O2SnZn in P4mm, at 4 GPa by rev-vdW-DF2 → volume change -12.77 %
Pt4Pd2Si3 in Amm2 by AM05 (remark: doubtful: it includes the strain energy of another functional's geometry) → heat of formation -0.69 eV/atom
beta-N4Si3 by r²SCAN (remark: without LO-TO splitting) → maximum zone-center phonon frequency (no LO-TO splitting) 1069 1/cm [expt.: highest zone-centre phonon = 1045 cm⁻¹ (beta, ceramic, 300 K, micro-Raman)]
HfTiTa2N4 in P2/m by GGA-PBEsol → volume 10.4 Å³/atom
AlIn2N4Sc in Fmmm by PET-OMat-S (machine-learned potential) → polycrystalline transverse sound velocity 4.095 km s⁻¹, Debye temperature from elastic constants 597.7 K
TaNbC2 in P-6m2, +1.6% biaxial strain in the (0001) plane, other dimensions held by SevenNet-l3i5 (machine-learned potential) → E_strained − E_unstrained 10.83 meV per atom, ⟨σ_∥⟩ (tension positive) 7.762 GPa
MgSe2 in P6_3/mmc by HSE06 → theoretical band gap E_g 0.71 eV
Pd3Ag in I4/mmm by EAM (force field) → volume 15.2 Å³/atom